First-principles data

Compound; Symmetry; Case; lab value; Theory; Result
tetragonal Ga4InIr5; P4/mmm, No. 123; -; -; r²SCAN+SOC; near-Fermi-level density of states (DOS, window half-width ≈ 0.2 eV) 0.250 states/eV per atom
tetragonal CoPd3; I4/mmm, No. 139; -; CoPd3 (alloy, Fm-3m): ordered moment = 2 μB (for Co, neutron diffuse scattering); LDA; "near-Fermi-level density of states (DOS, window half-width ≈ 0.2 eV) 1.187 states/eV per atom; mean Fermi velocity ⟨v_F⟩ 2.877 10⁵ m/s; spin polarization near the Fermi level -57.08 %; maximum spin magnetic moment on a single atom 1.978 μB"
Sc3Pt2; -; (10-10) film, about 12 Å thick; -; LDA; near-Fermi-level density of states (DOS, window half-width ≈ 0.2 eV) 0.854 states/eV per atom
hexagonal Hf2Se (dihafnium selenide); P63/mmc, No. 194; (0001)-oriented surface, 12.2 Å film; -; MGGAC; near-Fermi-level density of states (DOS, window half-width ≈ 0.2 eV) 1.266 states/eV per atom
orthorhombic CoGeZr(010) surface; Pnma, No. 62; 5.8 Å film; -; PBEsol; near-Fermi-level density of states (DOS, window half-width ≈ 0.2 eV) 0.753 states/eV per atom
YNiZn3; P21/m; -; -; PBEsol; near-Fermi-level density of states (DOS, window half-width ≈ 0.2 eV) 0.641 states/eV per atom
V3C; Cmcm; (110) surface, 8.4 Å film; -; PBEsol; near-Fermi-level density of states (DOS, window half-width ≈ 0.2 eV) 0.778 states/eV per atom
Ca2Mg5Y; I4/mmm; (100) surface, 5.3 Å film; -; r²SCAN+D3(BJ)-ATM; near-Fermi-level density of states (DOS, window half-width ≈ 0.2 eV) 0.932 states/eV per atom